HgZn4S4Te (R3m) was studied in DFT-PBEsol (remark: doubtful), where its mean lattice thermal conductivity at 300 K equals 3.232 W/(m K), its lattice thermal conductivity across the c axis at 300 K equals 4.251 W/(m K), its lattice thermal conductivity along the c axis at 300 K equals 1.195 W/(m K) and its mean lattice thermal conductivity at 300 K with a single isotope of each element equals 3.330 W/(m K).

Li2CdZnP2 (R3m) was studied in PET-MAD-S 1.6 (machine-learned potential), where its mean lattice thermal conductivity at 300 K equals 4.601 W/(m K), its lattice thermal conductivity across the c axis at 300 K equals 4.749 W/(m K), its lattice thermal conductivity along the c axis at 300 K equals 4.307 W/(m K) and its mean lattice thermal conductivity at 300 K with a single isotope of each element equals 4.709 W/(m K).

SrO2 (C2/c) was studied in DFT-PBEsol (remark: doubtful: two programs disagree under PBEsol), where its mean lattice thermal conductivity at 300 K equals 4.514 W/(m K) and its mean lattice thermal conductivity at 300 K with a single isotope of each element equals 4.522 W/(m K).

AgAuAl2O4 (P-6m2) (at 2.5 GPa) was studied in PET-MAD-S 1.6 (machine-learned potential), where its mean lattice thermal conductivity at 300 K equals 42.00 W/(m K), its lattice thermal conductivity across the c axis at 300 K equals 48.94 W/(m K), its lattice thermal conductivity along the c axis at 300 K equals 28.14 W/(m K) and its mean lattice thermal conductivity at 300 K with a single isotope of each element equals 42.34 W/(m K).

BeTe (F-43m) was studied in DFT (r2SCAN), where its mean lattice thermal conductivity at 300 K equals 78.50 W/(m K) and its mean lattice thermal conductivity at 300 K with a single isotope of each element equals 157.8 W/(m K).

Within PET-OMAD-S (machine-learned potential), Ga2AlBN4 (P-42m) (ε_biax = +0.75% in the (001) plane) is found to have a mean lattice thermal conductivity at 300 K of 73.99 W/(m K), a lattice thermal conductivity across the c axis at 300 K of 80.30 W/(m K), a lattice thermal conductivity along the c axis at 300 K of 61.38 W/(m K) and a mean lattice thermal conductivity at 300 K with a single isotope of each element of 80.01 W/(m K).

Within DFT (r2SCAN), Na4AuCl3 (Pm-3m) is found to have a mean lattice thermal conductivity at 300 K of 1.887 W/(m K) and a mean lattice thermal conductivity at 300 K with a single isotope of each element of 1.890 W/(m K).

In experiments on TiO2 (rutile, P42/mnm), the thermal conductivity is 8 W/(m K) (single crystal, mean of a and c axis directions). baddeleyite TiO2 was studied in PET-OMAD-S (machine-learned potential), where its mean lattice thermal conductivity at 300 K equals 10.04 W/(m K) and its mean lattice thermal conductivity at 300 K with a single isotope of each element equals 10.09 W/(m K).

InAl3N4 (Pmm2) was studied in PET-OMAD-S+D3(BJ) (machine-learned potential), where its mean lattice thermal conductivity at 300 K equals 79.24 W/(m K) and its mean lattice thermal conductivity at 300 K with a single isotope of each element equals 79.54 W/(m K).

Within PET-MAD-S 1.6 (machine-learned potential), Mg2SeTe (I-42d) (at 6 GPa) is found to have a mean lattice thermal conductivity at 300 K of 5.190 W/(m K), a lattice thermal conductivity across the c axis at 300 K of 5.273 W/(m K), a lattice thermal conductivity along the c axis at 300 K of 5.025 W/(m K) and a mean lattice thermal conductivity at 300 K with a single isotope of each element of 5.348 W/(m K).

In the lab, SnSe2 (P-3m1) shows a thermal conductivity of 6.9 W/(m K) (single crystal, in the basal plane, 300 K, laser flash). 1T-SnSe2 (P-3m1) was studied in rVV10, where its mean lattice thermal conductivity at 300 K equals 3.808 W/(m K), its lattice thermal conductivity across the c axis at 300 K equals 5.121 W/(m K) and its mean lattice thermal conductivity at 300 K with a single isotope of each element equals 3.858 W/(m K).

Within PET-OMAD-S (machine-learned potential), Mg4SSe3 (Pm-3m) (+0.8% uniaxial strain along [110]) is found to have a mean lattice thermal conductivity at 300 K of 8.101 W/(m K) and a mean lattice thermal conductivity at 300 K with a single isotope of each element of 8.244 W/(m K).

cubic perovskite RbZnF3 (Pm-3m) was studied in PET-MAD-S 1.6 (machine-learned potential), where its mean lattice thermal conductivity at 300 K equals 3.591 W/(m K) and its mean lattice thermal conductivity at 300 K with a single isotope of each element equals 3.612 W/(m K).

Within DFT (r2SCAN), SrMgSi (F-43m) is found to have a mean lattice thermal conductivity at 300 K of 3.809 W/(m K) and a mean lattice thermal conductivity at 300 K with a single isotope of each element of 3.839 W/(m K).

MgTe (P42/mnm) (at 4 GPa) was studied in PET-OMat-S (machine-learned potential), where its mean lattice thermal conductivity at 300 K equals 8.392 W/(m K), its lattice thermal conductivity across the c axis at 300 K equals 8.397 W/(m K), its lattice thermal conductivity along the c axis at 300 K equals 8.381 W/(m K) and its mean lattice thermal conductivity at 300 K with a single isotope of each element equals 8.639 W/(m K).

AgAlSe2 (P42/m) was studied in DFT-PBEsol (remark: doubtful), where its mean lattice thermal conductivity at 300 K equals 1.275 W/(m K), its lattice thermal conductivity across the c axis at 300 K equals 0.584 W/(m K), its lattice thermal conductivity along the c axis at 300 K equals 2.657 W/(m K) and its mean lattice thermal conductivity at 300 K with a single isotope of each element equals 1.287 W/(m K).